Calculated properties

Experiment gives SnO (P4/nmm) a smallest direct gap of 2.5 eV. Within HSE, SnO (Pca21) is found to have a theoretical minimum direct band gap of 2.77 eV.
YSbSe3 (P21/m) was studied in HSE, where its theoretical minimum direct band gap equals 1.76 eV.
LaYO2(O2) (Cm, No. 8) was studied in r²SCAN, where its theoretical minimum direct band gap equals 4.35 eV.
Within HSE, Ba2ZnSe3 (Pnma, No. 62) is found to have a theoretical minimum direct band gap of 2.65 eV.
ordered CuAlTe0.5S1.5 (C2, No. 5) was studied in HSE, where its theoretical minimum direct band gap equals 2.39 eV.
ZrGe2O6 (P-31m, No. 162) was studied in HSE, where its theoretical minimum direct band gap equals 5.50 eV and its theoretical band gap including spin-orbit coupling equals 5.32 eV.
Within HSE, BaHf(PO4)2 (C2/m, No. 12) is found to have a theoretical minimum direct band gap of 6.84 eV, a density of 4.64 g cm⁻³ and a decomposition energy (negative if stable) of -16 meV/atom.
Within HSE, YGaTeO6 (P-31c, No. 163) is found to have a theoretical minimum direct band gap of 5.43 eV.
Within HSE, BaRuTeO6 (P312, No. 149) is found to have a theoretical minimum direct band gap of 2.19 eV.
MgCdTeS (R3m) was studied in HSE, where its theoretical minimum direct band gap equals 1.61 eV.
Within r2SCANh, CaRh2O4 (Pnma) is found to have a theoretical minimum direct band gap of 2.29 eV and a density of 6.85 g cm⁻³.
AgAlSeS (I212121) was studied in HSE, where its theoretical minimum direct band gap equals 2.71 eV, its theoretical band gap including spin-orbit coupling equals 2.64 eV, its density equals 4.43 g cm⁻³ and its decomposition energy (negative if stable) equals 6 meV/atom.
Experimentally, Ba(IO3)2 (C2/c) has a density of 5.23 g/cm³ (293 K). Within r2SCANh, Ba(IO3)2 (C2/c, No. 15) is found to have a theoretical minimum direct band gap of 5.04 eV, a theoretical band gap including spin-orbit coupling of 4.92 eV, a density of 4.84 g cm⁻³ and a decomposition energy (negative if stable) of -143 meV/atom.
Experiment gives BiInS3 (Pnma) a band gap of 1.3 eV (film, 500 nm, optical absorption). BiInS3 (Pnma, No. 62) was studied in HSE, where its theoretical minimum direct band gap equals 2.41 eV.
CdZn4Se4S (Imm2) was studied in HSE, where its theoretical minimum direct band gap equals 2.24 eV, its theoretical band gap including spin-orbit coupling equals 2.12 eV, its density equals 5.08 g cm⁻³ and its decomposition energy (negative if stable) equals 13 meV/atom.
cubic RbZnF3 was studied in HSE, where its theoretical minimum direct band gap equals 7.69 eV.
Measurements on Ga2AlN3 (alloy, P63mc) find a band gap of 4.09 eV (film, photoluminescence peak). Within HSE, Ga2AlN3 (Imm2, No. 44) is found to have a theoretical minimum direct band gap of 3.77 eV, a density of 5.23 g cm⁻³ and a decomposition energy (negative if stable) of 15 meV/atom.
Measurements on Sb2S3 (Pnma) find a smallest direct gap of 1.72 eV (single crystal, direct, optical absorption), a band gap of 1.7 eV (0 K) and a density of 4.562 g/cm³. Sb2S3 (Pnma, No. 62) was studied in HSE06+D3, where its theoretical minimum direct band gap equals 1.68 eV, its theoretical band gap including spin-orbit coupling equals 1.59 eV, its density equals 4.91 g cm⁻³ and its decomposition energy (negative if stable) equals -82 meV/atom.
Hf2Se3S3 (Pm) was studied in HSE, where its theoretical minimum direct band gap equals 1.37 eV.
When Ga2S3 (Cc) is measured, the band gap is 2.8 eV. When Ga2S3 (α, monoclinic, Cc) is measured, the density is 3.74 g/cm³. Within HSE06+D3, Ga2S3 (R-3m) is found to have a theoretical minimum direct band gap of 1.41 eV, a density of 4.33 g cm⁻³ and a decomposition energy (negative if stable) of 124 meV/atom.
Within r2SCANh, CuHg2BS4 (I-4) is found to have a theoretical minimum direct band gap of 1.11 eV, a theoretical band gap including spin-orbit coupling of 1.10 eV, a density of 6.55 g cm⁻³ and a decomposition energy (negative if stable) of 35 meV/atom.
Within HSE, Sr2Sn3O8 (C2/m, No. 12) is found to have a theoretical minimum direct band gap of 4.48 eV and a theoretical band gap including spin-orbit coupling of 4.11 eV.
Ba3WO6 (Fm-3m, No. 225) was studied in r²SCAN, where its theoretical minimum direct band gap equals 3.18 eV.
Within r2SCAN+U, NiSeO4 (Cmcm, No. 63) is found to have a theoretical minimum direct band gap of 3.64 eV.
Within HSE, Cu2HgO2 (P4_32_12, No. 96) is found to have a theoretical minimum direct band gap of 1.22 eV.
Rb2SeS2 (Cmc2_1, No. 36) was studied in HSE, where its theoretical minimum direct band gap equals 2.08 eV.
CaV2O6 (C2/m) was studied in HSE, where its theoretical minimum direct band gap equals 4.44 eV.
Within HSEsol, AgCu2SbTe4 (I-42m, No. 121) is found to have a theoretical minimum direct band gap of 0.33 eV, a theoretical band gap including spin-orbit coupling of 0.00 eV, a density of 6.29 g cm⁻³ and a decomposition energy (negative if stable) of 10 meV/atom.
When Na2Mo2O7 (Cmce) is measured, the density is 3.53 g/cm³ (orthorhombic). Na2Mo2O7 (Cmce, No. 64) was studied in HSE, where its theoretical minimum direct band gap equals 4.73 eV, its density equals 3.64 g cm⁻³ and its decomposition energy (negative if stable) equals -26 meV/atom.
Within HSE, LaCrOS2 (Pnma, No. 62) is found to have a theoretical minimum direct band gap of 2.31 eV and a theoretical band gap including spin-orbit coupling of 2.05 eV.
Within HSE, KTaWO6 (Ima2) is found to have a theoretical minimum direct band gap of 4.98 eV and a theoretical band gap including spin-orbit coupling of 4.72 eV.
Experiment gives ZrSe2 (P-3m1) a smallest direct gap of 1.61 eV. CdI2-type ZrSe2 was studied in HSE, where its theoretical minimum direct band gap equals 1.86 eV.